Computed values

formula & space group & experiment & theory & remark & calculated band gap [eV] \\
\hline
Bi7SbSi6O24 & R3 & - & HSE06 & - & 5.20 \\
Cu2InGaTe2Se2 & C2 & - & HSE06 & - & 0.98 \\
ZrFe4P2 & P42/mnm & - & r²SCAN & - & 0.00 \\
In2AlAs3 & Cmc21 & - & DD-RSH-CAM with spin-orbit coupling & - & 1.29 \\
warwickite MgScO(BO3) & - & - & HSE06 & - & 6.44 \\
HfFe6Ge6 & Immm & - & r²SCAN & - & 0.00 \\
AgMgSeI & Pca21 & - & HSE06 & - & 3.09 \\
Mg4Co2TiO8 & I4/mmm & - & r²SCAN & - & 1.39 \\
Ge2SiS6 & Ibam & - & HSE06 & - & 2.72 \\
NiCoCrNbO6 & R3 & - & HSE06 & - & 3.32 \\
RbPb2I5 & I4/mcm & - & HSE06 & - & 2.65 \\
CaScMg7Sn & P4/mmm & - & r²SCAN & - & 0.00 \\
HgIn2GaSnP5 & P21 & - & r2SCAN+rVV10 & - & 0.82 \\
NiPd4SnSi & P4/mmm & - & r²SCAN & - & 0.00 \\
LaBeB3O7 & Pc & - & HSE06 & - & 7.34 \\
MgIn2(P2S6)2 & P2 & - & HSE06 & - & 2.21 \\
CsAgHfS3 & Cmcm & - & HSE06 & - & 1.86 \\
TlAg6Sc5(SeO4)12 & C2/m & - & HSE06 & - & 2.79 \\
GeSi7C8 & P3m1 & - & DD-r2SCANH with spin-orbit coupling & - & 3.18 \\
Ga2S3 & C2221 & Ga2S3 (Cc): band gap = 2.8 eV & DD-RSH-CAM with spin-orbit coupling & - & 3.21 \\
KBaCeTaO6 & F-43m & - & r²SCAN & - & 2.32 \\
Mg3Ti4ReN8 & R-3m & - & r²SCAN & - & 0.00 \\
Ni2Mo3O8 & P63mc & band gap = 1.7 eV (polar hexagonal A2Mo3O8 (kamiokite type), single crystal, optical transmittance) & HSE06 & - & 2.74 \\
TlCu3Te3 & Cmcm & - & r²SCAN & - & 0.00 \\
CrTi2O5 & P-1 & - & r2SCAN+U & - & 0.81 \\
Ba4CaLaFe6O16 & P1 & - & r2SCAN+U & - & 0.00 \\
Pb2GeO6 & P321 & - & HSE06 & - & 0.77 \\
EuGa14SiAs16 & I-42m & - & HSE06 & - & 0.71 \\
Li2CaPr2B3ON3Te4 & C2 & - & r2SCAN+rVV10 & 4f levels left out & 0.00 \\
Sr3GaN3 & P63/m & - & HSE06 & - & 1.44 \\
K2Sr14Ge3Te9 & P1 & - & HSE06 & - & 1.67 \\
NiAl3Si2O10 & Pca21 & - & HSE06 & - & 2.39 \\